First-principles data

chromous orthosilicate (space group #70) by HSE → mean atomic volume 11.1 A^3/atom; vs measured: volume = 10.89 Å³/atom (diffraction)
zinc blende gallium mononitride (space group #216) by r2SCANh → ΔEf -0.67 eV atom⁻¹; vs measured: GaN (P63mc): formation enthalpy = -37.7 kcal/mol (standard heat of formation extracted from N2 equilibrium pressure curve, equilibrium N2 pressure)
Zn₂MoO₄(TeO₃) (space group #4) by optB86b-vdW → lattice constant a 5.179 Å, cell length b 8.413 Å, cell parameter along the c axis 7.257 Å, ∠(a, c) 99.35 degrees
Tl₄Nb₂S₁₁ (space group #2) by LDA → mean atomic volume 23.3 A^3/atom; vs measured: volume = 25.44 Å³/atom (diffraction)